1. β-Co: SevenNet-0 (machine-learned potential) shear modulus (Hill average) 56.42 GPa, Young's modulus (Hill average) 146.7 GPa, elastic constant C11 168.6 GPa, elastic constant C12 99.48 GPa, elastic constant C44 78.40 GPa [experiment: Young's modulus = 199.7 GPa (β (fcc), 298 K), C11 = 225 GPa (298 K), C12 = 160 GPa (298 K), C44 = 92 GPa (298 K); Co (P63/mmc): shear modulus = 77.47 GPa (averaged experimental value referred to 0 K)]
2. AuMnSi (F-43m, no. 216): r2SCAN meta-GGA (remark: without LO-TO splitting) highest zone-center phonon frequency 224 cm⁻¹
3. Cd3S2Se (P3m1, no. 156), -1% biaxial strain in the (10-10) plane: DFT (PBEsol) lattice constant c 20.23 Å, density 5.217 g/cm³, mean distance to the nearest neighbour 2.529 Å, shortest distance from S to its first shell of neighbours 2.510 Å, longest distance from S to its first shell of neighbours 2.532 Å, strain normal to the (10-10) plane 1.142 %
4. Y5Fe4Rh11B4 (P4/mmm, no. 123): DFT (PBE) lattice constant a 4.119 Å, lattice constant c 20.82 Å